DFT results

compound; space group; functional; volume [Å³ per atom]; experiment
tetragonal AcTeBr; P4/nmm; r2SCAN+rVV10; 33.0; -
trigonal ordered BiBr₁.₅Cl₁.₅; P312; r2SCAN+rVV10; 33.0; -
MgGa2ZrN4; R3m; r2SCAN+rVV10; 12.0; -
Rb2PdPb6; P-62m; r2SCAN+rVV10; 35.8; -
tetragonal BaGeAs₂; I4̄2d; r2SCAN+rVV10; 27.9; -
orthorhombic CrAsO₄; Cmmm; r2SCAN meta-GGA; 9.5; -
Y(NH2)3; P63; r2SCAN+D3; 10.6; -
ThNiAl; P-62m; r2SCAN meta-GGA; 19.3; -
orthorhombic La₂Au; Cmc2₁; r2SCAN meta-GGA; 32.0; -
orthorhombic LaPdIn₂; Cmcm; r2SCAN meta-GGA; 23.9; volume 23.24 Å³/atom (diffraction)
orthorhombic TlCuThTe₂Se; Cmcm; r2SCAN+rVV10; 29.7; -
Ba2TmTaO6; I4/m; r2SCAN meta-GGA; 14.8; -
TiMnCoPd; F-43m; r2SCAN meta-GGA; 14.1; -
trigonal ordered Ba₀.₅Sr₀.₅PtP; P3̄m1; r2SCAN+rVV10; 22.8; -
tetragonal V₂WOs₂Si; P4/mmm; DFT (PBEsol); 13.3; -
orthorhombic Ba₂TiO₄; Fmm2; r2SCAN meta-GGA; 15.4; Ba2TiO4 (P21/c): volume 17.65 Å³/atom (diffraction)
trigonal BaCdSbH; P3m1; r2SCAN meta-GGA; 26.1; -
NaCl-type SrO; -; r2SCAN+rVV10; 17.0; volume 17.19 Å³/atom (298 K, diffraction)
orthorhombic ordered Mg₀.₂₅Hg₀.₅Zn₀.₂₅S; Pmn2₁; r2SCAN meta-GGA; 23.4; -
monoclinic IrO₂F; C2/c; r2SCAN meta-GGA; 11.2; -
Sn3Te2Br2; R-3m; r2SCAN+rVV10; 32.7; -
triclinic CaTaVO₆; P1; r2SCAN+rVV10; 12.8; -
double perovskite Sr₂ZnTeO₆; I4/m; HSE06 hybrid DFT; 12.6; -
rhombohedral ZnInGaSe₄; R3m; r2SCAN meta-GGA; 25.2; -
tetragonal Cs₂Pb₂ClF₅; P4mm; r2SCAN meta-GGA; 25.5; -
Nb2CS2; R-3m; r2SCAN+rVV10; 15.9; volume 15.76 Å³/atom (diffraction)
cubic LiYPt₂; Fm3̄m; DFT (PBEsol); 17.4; -
rhombohedral Lu₃SbO₆; R3; r2SCAN+rVV10; 13.8; -
tetragonal NaZnP; P4/nmm; DFT (PBEsol); 18.3; -
cubic LiIrZn₂; Fm3̄m; r2SCAN meta-GGA; 13.3; -
MgGe2; Cmcm; r2SCAN meta-GGA; 19.3; -
trigonal NiPd₂Te₆; P3̄1m; r2SCAN+rVV10; 23.9; -